ZnC8O4F4·4H2O (P-1): calculated and measured properties

Volume: calculated: r2SCAN+rVV10 9.24 Å³/atom | expt.: 10.02 Å³/atom (293 K, diffraction)